At the rev-vdW-DF2 level, Y6SiS5 (C2/m) (remark: doubtful: it includes the strain energy of another functional's geometry) shows a heat of formation of -2.06 eV atom⁻¹.

At the r²SCAN level, the (110) surface plane of ScNiSn intermetallic (F-43m) (6.5 Å thick film) shows an E_surf of 1.45 J m⁻².

According to GGA-PBEsol, nickel monotelluride (I4/m) has a cell volume per atom of 19.4 Å³/atom. Experiment gives NiTe (P63/mmc) a volume of 18.45 Å³/atom (diffraction).

At the r2SCAN-L level, the (110) NbTi2CN2 surface (I4/mmm) (8.6 Å thick film) (remark: doubtful: it includes the strain energy of another functional's geometry) shows an E_surf of 1.41 J m⁻².

According to r2SCAN+D3(BJ)-ATM+SOC, a neutral Cu interstitial in Ta4CuTe4Se4 (I-4m2) (26-atom cell, from the pure elements) (remark: doubtful: it includes the strain energy of another functional's geometry) has a defect formation enthalpy ΔH_f of 0.21 eV.

At the GGA-PBEsol level, a Zn-for-W substitution in calcium wolframate (C2/c) (substitution level 1/4) shows a calculated E_LUMO − E_HOMO of 0.356 eV.

At the MACE-MPA-0 (machine-learned potential) level, a Sb-for-Se substitution (site 4 of 4) in hafnium zirconium tantalum selenide (HfZr2TaSe8) (C2/m) (substitution level 1/16) (remark: doubtful: it includes the strain energy of another functional's geometry) shows an energy of substitution of 2.13 eV.

According to GGA-PBEsol, zirconium titanium cobalt selenide (Zr3Ti3CoSe2) (P-62m) has a C33 of 231.6 GPa, a C44 of 99.65 GPa and a Poisson's ratio (Voigt–Reuss–Hill average) of 0.268.